We ran HSE06 on BiPd₂SbSc₂ [Pm, #6] and found that its calculated minimum direct band gap is 0.39 eV, its calculated SOC-corrected band gap is 0.29 eV and its calculated smallest direct gap including spin–orbit coupling (SOC) is 0.30 eV.
When ordered Na₁.₅Li₀.₅NpN₃ [C2/m, #12] is calculated with HSE06, the calculated minimum direct band gap is 2.22 eV, the calculated SOC-corrected band gap is 1.66 eV and the calculated smallest direct gap including spin–orbit coupling (SOC) is 1.73 eV.
In experiments on CdF2 (Fm-3m), the smallest direct gap is 8.4 eV and the band gap is 8.0 eV (cubic fluorite). We ran HSE06 on fluorite cadmium(II) fluoride and found that its calculated minimum direct band gap is 5.79 eV and its calculated SOC-corrected band gap is 5.21 eV.
We ran HSE06 on Br₄Cs₂I₂Se [I4/mmm, #139] and found that its calculated minimum direct band gap is 0.95 eV, its calculated SOC-corrected band gap is 0.95 eV and its calculated smallest direct gap including spin–orbit coupling (SOC) is 0.99 eV.
We ran HSE06 on Ba₂N₂O₁₁Ti₆ [Cm, #8] and found that its calculated minimum direct band gap is 3.13 eV and its calculated SOC-corrected band gap is 3.08 eV.
We ran HSE06 on Cs2U3(HPO3)4(PO4)2 [C2/m] and found that its calculated minimum direct band gap is 3.41 eV.
When C₁₄H₉Cl₂N₃O₃S [P1̄, #2] is calculated with r²SCAN+rVV10, the calculated minimum direct band gap is 1.71 eV.
When Ba₃NaS₆U [R3̄c, #167] is calculated with HSE06, the calculated minimum direct band gap is 2.72 eV.
When Ba2SrF8 [C2/m] is calculated with HSE06, the calculated minimum direct band gap is 2.97 eV.
When Cl₁₀RaSr₄ [R3̄m, #166] is calculated with HSE06, the calculated minimum direct band gap is 6.79 eV, the calculated SOC-corrected band gap is 6.49 eV and the calculated smallest direct gap including spin–orbit coupling (SOC) is 6.76 eV.
We ran r²SCAN+rVV10 on C₁₈H₃₂CuN₂O₈P₂ [P1̄, #2] and found that its calculated minimum direct band gap is 1.86 eV.
We ran HSE06 on C₂₁H₂₄O₁₁ [P1, #1] and found that its calculated minimum direct band gap is 4.45 eV and its calculated SOC-corrected band gap is 4.45 eV.
When C₂H₁₄CuF₈N₂O₄V₂ [P1̄, #2] is calculated with HSE06, the calculated minimum direct band gap is 3.45 eV.
We ran HSE06 on Ag₂Fr₂Se₄Zr [C222, #21] and found that its calculated minimum direct band gap is 3.01 eV, its calculated SOC-corrected band gap is 2.60 eV and its calculated smallest direct gap including spin–orbit coupling (SOC) is 2.98 eV.
We ran HSE06 on CmOI [P4/nmm, #129] and found that its calculated minimum direct band gap is 4.48 eV and its calculated SOC-corrected band gap is 4.14 eV.
When calcium peroxide [C2/c, #15] is calculated with HSE06, the calculated minimum direct band gap is 5.32 eV and the calculated SOC-corrected band gap is 5.30 eV.
When Cl₆DyLiRb₂ [P2₁/c, #14] is calculated with HSE06 (remark: 4f levels left out), the calculated minimum direct band gap is 6.55 eV.
When Cu2CdB2O6 [P21/c] is calculated with HSE06, the calculated minimum direct band gap is 3.63 eV.
When F₆NiSn [R3̄, #148] is calculated with HSE06, the calculated minimum direct band gap is 5.43 eV and the calculated SOC-corrected band gap is 5.40 eV.
We ran r2SCAN on RbNiRhS3 [P21/m] and found that its calculated minimum direct band gap is 0.70 eV.
We ran r2SCAN on GdLaO₂Te [I4mm, #107] and found that its calculated minimum direct band gap is 2.27 eV and its calculated SOC-corrected band gap is 1.97 eV.
When LiIO4 [P21/c] is calculated with HSE06, the calculated minimum direct band gap is 4.30 eV, the calculated SOC-corrected band gap is 4.22 eV and the calculated smallest direct gap including spin–orbit coupling (SOC) is 4.31 eV.
We ran HSE06 on BaCaIP [R3m, #160] and found that its calculated minimum direct band gap is 2.26 eV, its calculated SOC-corrected band gap is 2.09 eV and its calculated smallest direct gap including spin–orbit coupling (SOC) is 2.25 eV.
When C₂₂H₂₄Cd₂N₆O₁₄ [P1̄, #2] is calculated with HSE06, the calculated minimum direct band gap is 4.12 eV and the calculated SOC-corrected band gap is 4.09 eV.